{"compound": "(110)-oriented intermetallic TiVRhGa surface", "space_group": "F-43m", "system": "10.8 Å film", "method": "LDA", "electron work function [eV]": 4.68}
{"compound": "ferric arsenate", "space_group": "Pmn2₁", "method": "PBEsol+U", "remark": "not the ground state", "magnetization M [μ_B/atom]": 0.83}
{"compound": "(010)-oriented magnesium orthosilicate surface", "space_group": "Fddd", "system": "7.0 Å film", "method": "r2SCAN+D3(BJ)", "ionization potential (IP) [eV]": 7.48}
{"compound": "BaMg2Bi2", "space_group": "Fmmm", "method": "HSE06", "cell length a [Å]": 4.637, "c lattice constant [Å]": 15.04, "theoretical density [g/cm³]": 6.202, "mean NN distance [Å]": 3.125, "average distance from Ba to its 8 nearest neighbors [Å]": 3.803, "experiment": "BaMg2Bi2 (Al2CaSi2 type, P-3m1): density = 5.95 g/cm³ (X-ray density)"}
{"compound": "delafossite copper gallium oxide", "space_group": "R-3m", "system": "Mo atom occupying a Ga lattice site, 25% Mo", "method": "GAM", "calculated largest eigenvalue gap in the neighborhood of the Fermi level [eV]": 0.243, "calculated energy gap between occupied and unoccupied states [eV]": 0.243, "experiment": "undoped CuGaO2 (R-3m): band gap = 2.55 eV (powder, optical absorption)"}
{"compound": "lithium rhodium selenide (LiRhSe₂)", "space_group": "P-3m1", "system": "neutral Ar at an interstitial site, 36-atom cell", "method": "SCAN", "strong-absorption edge at α = 10 × 10⁴ cm⁻¹ [eV]": 1.201, "reflectivity R(λ = 589 nm) [%]": 42.47, "extinction coefficient k at 589 nm": 1.851, "index of refraction at 193 nm": 2.114}
{"compound": "ZnAlAsSe", "space_group": "R3m", "system": "(11-20) surface, 6.0 Å film", "method": "HSE06", "calculated lowest direct bandgap [eV]": 1.785}
{"compound": "lanthanum iridium germanide (LaIr₄Ge₆)", "space_group": "I-42m", "method": "LDA", "remark": "doubtful: it includes the strain energy of another functional's geometry", "E_form [eV atom⁻¹]": -0.51}
{"compound": "intermetallic MgTbNi", "space_group": "Cmcm", "method": "optPBE-vdW", "magnetization M [μ_B/atom]": 2.00}
{"compound": "Pt2Cu", "space_group": "P63/mmc", "system": "(0001) surface, 19.7 Å film", "method": "GGA-PBEsol", "surface energy γ [J/m^2]": 1.30}
{"compound": "RhSb₃Se₃S₅", "space_group": "Cm", "method": "LAK", "DOS near E_F (about ±0.4 eV) [states/eV per atom]": 0.365}
{"compound": "tantalum titanium carbide (TaTi₂C₃)", "space_group": "P-3m1", "method": "PBEsol+DMFT", "maximum PM-phase persistent d-shell moment [μB]": 0.000, "largest instantaneous d-shell moment m_inst [μB]": 1.499}
{"compound": "Li2MgIrO4", "space_group": "P2/m", "system": "neutral Mg vacancy, 32-atom cell", "method": "r²SCAN", "average outward relaxation of the first-neighbor shell around the defect [Å]": 0.106, "maximum host-atom displacement [Å]": 0.179}
{"compound": "cadmium indium gallium oxide (CdInGaO₄)", "space_group": "Cm", "system": "neutral In vacancy (6-fold site), 28-atom cell, from the pure elements", "method": "HSE06", "remark": "doubtful: it includes the strain energy of another functional's geometry", "formation energy [eV]": 9.23}
{"compound": "intermetallic Sc₂Mn₃Cd₄", "space_group": "Fmmm", "method": "HSE06", "magnetization M [μ_B/atom]": 1.34}
{"compound": "Ti2NAs", "space_group": "R3m", "system": "(11-20) surface, 7.8 Å film", "method": "r2SCAN+D3(BJ)", "electron work function [eV]": 4.22}
{"compound": "(010)-oriented intermetallic Ti₄TaRu surface", "space_group": "C2/m", "system": "11.1 Å film", "method": "r²SCAN", "DOS near E_F (about ±0.2 eV) [states/eV per atom]": 1.169}
{"compound": "(10-11)-oriented AlB2-type titanium diboride surface", "system": "8.1 Å film", "method": "LDA", "electron work function [eV]": 4.90, "experiment": "TiB2 (P6/mmm): work function = 4.19 eV"}
{"compound": "MgCd₆Se₃Te₄", "space_group": "R3m", "system": "Bi atom occupying a Cd lattice site (site 5 of 6), 1 in 18", "method": "LDA", "remark": "doubtful: it includes the strain energy of another functional's geometry", "substitution energy [eV]": 1.66}
{"compound": "strontium iridium arsenide (SrIr₂As₂)", "space_group": "I4/mmm", "system": "Sn atom occupying an As lattice site, 1 in 10", "method": "r²SCAN", "DOS near E_F (about ±0.4 eV) [states/eV per atom]": 0.385}
{"compound": "intermetallic Ir₃Pt", "space_group": "P4/mmm", "system": "Pd atom occupying a Pt lattice site, 1 in 8", "method": "LDA", "DOS near E_F (about ±0.4 eV) [states/eV per atom]": 1.071}
{"compound": "(110)-oriented intermetallic Y₄RuCu₃ surface", "space_group": "P4/mmm", "system": "7.2 Å film", "method": "r²SCAN", "mean NN distance [Å]": 2.879, "slab thickness d between the centres of the outermost atoms [Å]": 4.912, "minimum nearest-neighbour distance [Å]": 2.755}
{"compound": "Cu3Al", "space_group": "Pmmn", "system": "Ga substituting for Cu (site 1 of 2), 1 in 24", "method": "MGGAC", "DOS near E_F (about ±0.4 eV) [states/eV per atom]": 0.289}
{"compound": "intermetallic Rh₅PtAl₆", "space_group": "C2/m", "system": "Ge atom occupying an Al lattice site (next to 6 Al, 2 Pt and 6 Rh), 1 in 18", "method": "GGA-PBEsol", "DOS near E_F (about ±0.4 eV) [states/eV per atom]": 0.312}
{"compound": "(110)-oriented intermetallic VPtGa surface", "space_group": "I4mm", "system": "5.9 Å film", "method": "HSE06", "remark": "doubtful: it includes the strain energy of another functional's geometry", "surface energy γ [J/m^2]": 1.86}
{"compound": "HAlTeO₅", "space_group": "C2/c", "method": "SevenNet-0+D3(BJ) (machine-learned potential)", "cell volume per atom [A^3/atom]": 11.7}
{"compound": "intermetallic Cu₇Al", "space_group": "Fm-3m", "method": "HISS", "DOS near E_F (about ±0.4 eV) [states/eV per atom]": 0.200}
{"compound": "barium aluminum tin hydride (BaAlSnH)", "space_group": "P3m1", "method": "PET-OMat-S (machine-learned potential)", "Hill-averaged shear modulus G_H [GPa]": 30.41, "isotropic Young's modulus in the Voigt–Reuss–Hill (VRH) scheme [GPa]": 72.25, "c11 [GPa]": 99.05, "c12 [GPa]": 22.41, "c13 [GPa]": 19.62, "c33 [GPa]": 47.40}
{"compound": "intermetallic TiPdZn₂", "space_group": "F-43m", "system": "Ag atom occupying a Pd lattice site, 1 in 8", "method": "r²SCAN", "substitution energy [eV]": 1.40}
{"compound": "intermetallic CaMg₂Ir", "space_group": "Cmcm", "method": "r²SCAN", "DOS near E_F (about ±0.2 eV) [states/eV per atom]": 0.408}
{"compound": "intermetallic Ta₂NbFe₈Ga", "space_group": "P3m1", "system": "neutral Ta vacancy (next to 12 Fe, 3 Ga and 1 Nb), 36-atom cell", "method": "GGA-PBEsol", "remark": "doubtful", "average outward relaxation of the first-neighbor shell around the defect [Å]": -0.044, "maximum host-atom displacement [Å]": 0.304}
{"compound": "AgIn4", "space_group": "I4/m", "method": "N12", "E_form [eV atom⁻¹]": 0.03}